Formula & Space group & lab value & Functional & Remark & Result \\
\hline
Pd–In$_2$AsP(110) interface & - & - & r2SCAN with HSE06 band edges & this method failed a lab check: a barrier's change between two contacts on one III–V crystal; this method failed a lab check: a barrier's change between two nitrides or other such compounds on Si or Ge & E$_c$ − E$_F$ at the interface -0.0178 eV; E$_F$ − E$_v$ at the interface 0.769 eV \\
Fm-3m MgO(100) on I4/mmm Sr2TiO4(001) & - & - & r2SCAN+rVV10 & - & ideal work of separation 0.572 J/m²; shortest film–substrate distance 2.32 angstrom; interfacial dipole shift 0.962 eV \\
Hf$_2$InBiO$_8$ & P2, #3 & - & DFT-r2SCAN & - & formation energy per atom -2.52 eV/atom \\
Li$_2$S(111)/CaZn$_2$P$_2$(0001) heterostructure & - & - & r2SCAN+rVV10 with HSE06 band edges & - & valence band discontinuity ΔE$_v$ (positive if higher in Li$_2$S) -2.74 eV; conduction band discontinuity ΔE$_c$ (positive if higher in Li$_2$S) 0.0863 eV \\
BiOBr(001)/NaInS$_2$(10$\bar{1}$4) heterostructure & - & - & r2SCAN+rVV10 with HSE06 band edges & - & valence band discontinuity ΔE$_v$ (positive if higher in BiOBr) -2.02 eV; conduction band discontinuity ΔE$_c$ (positive if higher in BiOBr) -2.02 eV \\
B2 nickel monoaluminide & - & formation enthalpy = -28.3 kcal/mol (CsCl type, 298 K) & DFT-r2SCAN & - & formation energy per atom -0.68 eV/atom \\
Ta(110) in contact with CaO(001) & - & - & r2SCAN+rVV10 & this method failed a lab check: a work of adhesion's change between two substrates & ideal work of separation 1.27 J/m²; work of adhesion (capped at twice the metal surface energy) 1.27 J/m²; Young–Dupré contact angle 124 deg \\
P42/mnm SnO2(100) on P-3m1 MgCl2(0001) & - & - & r2SCAN+rVV10 & - & ideal work of separation 0.231 J/m²; shortest film–substrate distance 3.12 angstrom; interfacial dipole shift 0.326 eV \\
Hf$_6$MgB$_8$C$_3$ & P$\bar{3}$m1, #164 & - & r2SCAN+rVV10 & - & bulk modulus B$_0$ 219 GPa \\
Pm-3m TbZn(110) on Fm-3m CaSe(100) & - & - & r2SCAN+rVV10 with HSE06 band edges & this method failed a lab check: a barrier's change between two metals on one substrate; 4f levels left out & E$_c$ − E$_F$ at the interface 0.384 eV; E$_F$ − E$_v$ at the interface 2.46 eV \\
Immm CsO(010) on R-3m RbTmO2(10-14) & - & - & r2SCAN+rVV10 & - & ideal work of separation 0.510 J/m²; shortest film–substrate distance 2.58 angstrom; interfacial dipole shift 0.201 eV \\
Zn$_{13}$Cd$_3$O$_2$S$_{14}$ & P$\bar{4}$m2, #115 & - & DFT-r2SCAN & - & shear elastic modulus 31 GPa; modulus of elasticity in tension 82 GPa \\
TiSi$_2$(010) [Cmcm] on a CuAlTe$_2$(110) substrate & - & - & r2SCAN+rVV10 with HSE06 band edges & this method failed a lab check: a barrier's change between two metals on one substrate & E$_c$ − E$_F$ at the interface 1.35 eV; E$_F$ − E$_v$ at the interface 0.756 eV \\
LiF(100)/KBr(110) heterostructure, coincidence cell 2 & - & - & r2SCAN+rVV10 with HSE06 band edges & - & valence band discontinuity ΔE$_v$ (positive if higher in LiF) -2.88 eV; conduction band discontinuity ΔE$_c$ (positive if higher in LiF) 3.45 eV \\
Ba$_3$P$_2$O$_8$(0001)/tetragonal BaTiO$_3$(100) heterostructure & - & - & r2SCAN+rVV10 with HSE06 band edges & - & valence band discontinuity ΔE$_v$ (positive if higher in Ba$_3$P$_2$O$_8$) -0.759 eV; conduction band discontinuity ΔE$_c$ (positive if higher in Ba$_3$P$_2$O$_8$) 3.01 eV \\
P-3m1 Ag2F(01-11) on P42/mnm ZnF2(100) & - & - & r2SCAN+rVV10 with HSE06 band edges & this method failed a lab check: a barrier's change between two metals on one substrate & E$_c$ − E$_F$ at the interface 1.44 eV; E$_F$ − E$_v$ at the interface 4.72 eV \\
Ti$_4$ZrN & C2/c, #15 & - & DFT-r2SCAN & - & shear elastic modulus 67 GPa; modulus of elasticity in tension 173 GPa \\
In(110)/Y$_2$Ge$_2$O$_7$(001) junction & - & - & r2SCAN+rVV10 & - & shortest film–substrate distance 2.21 angstrom \\
Cd(0001)/Ta$_3$N$_5$(001) junction & - & - & r2SCAN+rVV10 & this method failed a lab check: work of separation & ideal work of separation 0.970 J/m² \\
PbF$_2$(110)/RbHoS$_2$(10$\bar{1}$4) heterostructure, coincidence cell 2 & - & - & r2SCAN+rVV10 with HSE06 band edges & 4f levels left out & valence band discontinuity ΔE$_v$ (positive if higher in PbF$_2$) -2.34 eV; conduction band discontinuity ΔE$_c$ (positive if higher in PbF$_2$) -0.0643 eV \\
Mo$_2$C(010)/Ta$_2$O$_5$(110) junction & - & - & r2SCAN+rVV10 & - & shortest film–substrate distance 2.07 angstrom; interfacial dipole shift 0.643 eV \\
LiI(100)/LaN(100) heterostructure & - & - & r2SCAN+rVV10 with HSE06 band edges & - & valence band discontinuity ΔE$_v$ (positive if higher in LiI) -2.47 eV; conduction band discontinuity ΔE$_c$ (positive if higher in LiI) 1.85 eV \\
Mo$_5$Ge$_3$(101)/ZnSnF$_6$(01$\bar{1}$2) junction & - & - & r2SCAN+rVV10 & this method failed a lab check: work of separation & ideal work of separation 1.36 J/m² \\
monolayer HfSeS stacked on monolayer WSSe & - & - & r2SCAN+rVV10 & - & interface binding energy 15.6 meV/Å^2; interlayer distance 3.51 angstrom; dipole-induced potential step at the interface 0.0518 eV \\
NH$_4$NaLi$_2$Lu$_3$Be$_2$F$_{17}$ & R3, #146 & - & DFT-r2SCAN & - & formation energy per atom -3.22 eV/atom \\
mullite-type Ga$_4$Bi$_2$O$_9$ & - & volume = 13.00 Å³/atom (diffraction) & DFT-r2SCAN & - & atomic volume 13.0 Å3/atom \\
BaF$_2$(111)/Al$_5$C$_3$N(0001) heterostructure & - & - & r2SCAN+rVV10 with HSE06 band edges & - & valence band discontinuity ΔE$_v$ (positive if higher in BaF$_2$) -5.46 eV; conduction band discontinuity ΔE$_c$ (positive if higher in BaF$_2$) 1.08 eV \\
NdMg$_2$(111)/AlGaN$_2$(010) [wurtzite (10-10)] junction & - & - & r2SCAN+rVV10 & this method failed a lab check: work of separation & ideal work of separation 2.77 J/m² \\
Al0.9375Ga0.0625P0.75Sb0.25/GaAs0.125P0.875 on GaP(110) & - & - & HSE06 + spin-orbit coupling & - & conduction band discontinuity ΔE$_c$ (positive if higher in GaAs$_{0.125}$P$_{0.875}$) 0.880 eV; valence band discontinuity ΔE$_v$ (positive if higher in Al$_{0.9375}$Ga$_{0.0625}$P$_{0.75}$Sb$_{0.25}$) 0.284 eV; theoretical band gap of Al$_{0.9375}$Ga$_{0.0625}$P$_{0.75}$Sb$_{0.25}$ 0.921 eV; theoretical band gap of GaAs$_{0.125}$P$_{0.875}$ 2.09 eV \\
Fd-3m LaNi2(111) on F-43m AlSb(111)B, fit 2 & - & - & r2SCAN+rVV10 & - & shortest film–substrate distance 2.43 angstrom; interfacial dipole shift -0.496 eV \\
Si$_{1-x}$Ge$_x$ (x = 0.09375)/Si$_{1-x}$Ge$_x$ (x = 0.75) heterojunction, (001) orientation, at the in-plane lattice constant of Si & - & - & HSE06 + spin-orbit coupling & - & conduction band discontinuity ΔE$_c$ (positive if higher in Si$_{0.25}$Ge$_{0.75}$) 0.247 eV; valence band discontinuity ΔE$_v$ (positive if higher in Si$_{0.90625}$Ge$_{0.09375}$) -0.685 eV; theoretical band gap of Si$_{0.90625}$Ge$_{0.09375}$ 1.05 eV; theoretical band gap of Si$_{0.25}$Ge$_{0.75}$ 0.608 eV \\
Fm-3m NaBr(110) on P-421m AgYTe2(001), fit 2 & - & - & r2SCAN+rVV10 with HSE06 band edges & - & valence band discontinuity ΔE$_v$ (positive if higher in NaBr) -3.40 eV; conduction band discontinuity ΔE$_c$ (positive if higher in NaBr) 0.505 eV \\